DFT results

[GGA-PBE] Li2TaNbO6 in C2: mean atomic volume = 12.5 Å³/atom
[optB88-vdW] orthorhombic GeSc₂Se₂Te₂ in Imm2, No. 44, (010)-oriented surface, film 8.7 angstroms in thickness: computed energy gap = 0.71 eV
[PET-OMAD-S (machine-learned potential)] In3Sr in P63/mmc, (0001) surface, 7.5 Å film: surface energy = 0.54 J m⁻²
[GGA-PBE] trigonal ScLuY₂O₆ in P3m1, No. 156, substitutional Mg on the Y site (site 2 of 2), 1 of 8 replaced: ΔE_sub = 4.67 eV
[PET-OMAD-S (machine-learned potential)] orthorhombic GaCa₂Sb in Amm2, No. 38: mean atomic volume = 26.9 Å³/atom
[GGA-PBE] beta-zirconium monosilicide in Cmcm, No. 63: mean atomic volume = 17.7 Å³/atom [expt.: volume 17.49 Å³/atom (diffraction)]
[LAK] trigonal NbTa₂C₃ in P3̄m1, No. 164, neutral antisite Ta on the Nb sublattice, 24-atom cell, chemical potentials of the pure elements (remark: doubtful: it includes the strain energy of another functional's geometry): formation energy E_f = -0.07 eV
[DFT-LDA] WC-type NbN in P-6m2, (11-20) surface, 7.4 Å film (remark: doubtful: it includes the strain energy of another functional's geometry): surface energy = 3.33 J m⁻²
[GGA-PBE] hexagonal IrCo₃ in P6₃/mmc, No. 194, substitutional Zn on the Ir site, 1 of 6 replaced: DOS within ~0.4 eV of E_F = 1.284 states/eV per atom, spin polarisation in the vicinity of the Fermi level = -16.81 %, total spin moment m_s of the cell = 29.44 μ_B, largest atomic spin magnetic moment = 1.560 μ_B
[DFT-LDA] tetragonal FeMn in P4/mmm, No. 123, (101)-oriented surface, film 5.9 angstroms in thickness (remark: doubtful): work function φ = 5.47 eV
[GGA-PBE] orthorhombic MnVB₂ in Amm2, No. 38, (010)-oriented surface, film 9.0 angstroms in thickness (remark: doubtful): work function φ = 4.22 eV
[BLYP] rhombohedral GeSiCSn in R3m, No. 160, (112̄0)-oriented surface, film 5.6 angstroms in thickness: DOS within ~0.2 eV of E_F = 0.435 states/eV per atom